Computed values

Calculations on Mn3B4 (space group Immm) with MACE-MPA-0 (a learned potential that was trained on PBE), at its own relaxed structure and not DFT's yield an energy of formation of -0.45 eV per atom. As measured, Mn3B4 (Immm) has a formation enthalpy of -236.4 kJ/mol (orthorhombic, 298 K). With BEEF-vdW, we obtain for CdYCsSe₃ (space group Cmcm, No. 63) a calculated band gap of 2.15 eV. Experimentally, CdYCsSe3 (Cmcm) has an optical gap of 2.54 eV (for light along the 11.1 Å axis, at an unstated temperature, by optical absorption, on a single crystal). With HSE06+D3, we obtain for spinel zinc cobaltite (remark: without LO-TO splitting) a top optical phonon of 766 cm⁻¹. Experimentally, ZnCo2O4 (spinel, Fd-3m) has a highest zone-centre phonon of 686.31 cm⁻¹ (A1g, Raman-active modes only, cation-disordered electrodeposited film). With GLLB-SC, we obtain for AlInP₂ (space group I-42d, No. 122) (r²SCAN-relaxed geometry) a calculated least direct gap of 2.91 eV. Experimentally, Al0.5In0.5P (alloy, F-43m) has a smallest direct gap of 2.69 eV (film, 5 K). Calculations on rocksalt caesium hydride with DFT-PBEsol yield a bulk modulus of 10 GPa. Measurements on it find a bulk modulus of 8 GPa (NaCl structure). With DFT-PBE, we obtain for Co2Al5 (space group P63/mmc) an energy of formation of -0.45 eV per atom. When Co2Al5 (P63/mmc) is measured, the formation enthalpy is -70 kcal/mol (298 K). With r2SCAN+rVV10, we obtain for orthorhombic antimony(III) selenide a longitudinal speed of sound of 2.81 km/s, a transverse speed of sound of 1.57 km/s and a Debye temperature of 166 K. In the lab, it shows a Debye temperature of 240 K (orthorhombic). With G0W0 from PBE, we obtain for orthorhombic silver(I) chromate (r²SCAN-relaxed geometry) a calculated band gap of 2.36 eV. Measurements on it find a band gap of 1.75 eV. With DFT-r2SCAN, we obtain for Bi₂Mg₂Ca (space group P-3m1, No. 164) a lattice constant a of 4.755 Å and a lattice constant c of 7.704 Å. As measured, it has a = 4.73, c = 7.68 Å (diffraction). With RPBE, we obtain for γ(H)-MoBi₂O₆ (remark: it relaxed far from the starting structure) a volume of 20.0 Å³ per atom. In experiments on MoBi2O6 (Pca21), the volume is 13.64 Å³/atom (diffraction). With vdW-DF2, we obtain for Ni₃₁Si₁₂ (space group P321, No. 150) a net moment of 0.00 μB per atom. With vdW-DF-cx, we obtain for cubic cesium trichlorostannate (space group Pm-3m, No. 221) a lattice constant a of 5.534 Å. Experiment gives it a = 5.589 Å (powder XRD). Calculations on GaMnFe₂ (space group Fm-3m, No. 225) with DFT (LDA) yield a spin moment of Fe of 0.00 μB and a spin moment of Mn of 2.07 μB. Calculations on CaV₂O₆ (calcium metavanadate) (space group C2/m, No. 12) with DFT-r2SCAN yield a cohesive energy of 5.98 eV per atom. With PBE+U, we obtain for MnWO₄ (manganese(II) tungstate) (space group P2/c, No. 13) (remark: in its own antiferromagnetic order) a net moment of 0.00 μB per atom. Calculations on BaMn₂As₂ (barium manganese arsenide) (space group I4/mmm, No. 139) with BLYP yield an energy of formation of -0.67 eV per atom.